Computed values

orthorhombic Ruddlesden–Popper La4Ni3O10 (Cmce) / PBE+D3 / lattice parameter a: 5.377 Å / b lattice parameter: 27.843 Å / c-axis length: 5.488 Å; vs measured: a = 5.413, b = 27.96, c = 5.462 Å (diffraction, on the paper's own axes)
KAsSe2 (Cc), structure relaxed with r2SCAN+rVV10 / an optimally tuned hybrid with spin-orbit coupling / calculated VBM–CBM gap: 2.89 eV
CsCl-type TlCl / LDA / isotropic shear modulus: 14.0 GPa / aggregate Young's modulus: 37.3 GPa / isotropic Poisson's ratio: 0.335 / second-order elastic constant C11: 55.1 GPa / second-order elastic constant C12: 29.0 GPa / second-order elastic constant C13: 29.0 GPa; vs measured: shear modulus = 9.3 GPa, Young's modulus = 24 GPa, Poisson's ratio = 0.33 (CsCl type, 300 K, Hill average from single-crystal constants, ultrasonic pulse), C11 = 40.1 GPa (single crystal), C12 = 15.3 GPa (single crystal)
CsInTe2 (C2/c), structure relaxed with r2SCAN+rVV10 / PBE0 / calculated VBM–CBM gap: 2.96 eV; vs measured: CsInTe2 (I4/mcm): band gap = 2.16 eV
sodium β-alumina (NaAl11O17) / AM05 / average volume per atom: 10.7 Å³/atom; vs measured: volume = 10.53 Å³/atom (diffraction)
NaOsO3 (Pnma) / LDA / E_form: -1.58 eV atom⁻¹
hexagonal La2O3 (P-3m1) / r²SCAN+D4, Reuss's bound, as under hydrostatic pressure / bulk modulus K: 118 GPa; vs measured: bulk modulus = 102 GPa (powder, high-pressure X-ray diffraction)
BiMg2VO6 (Pnma) / r2SCAN / E_form: -2.48 eV atom⁻¹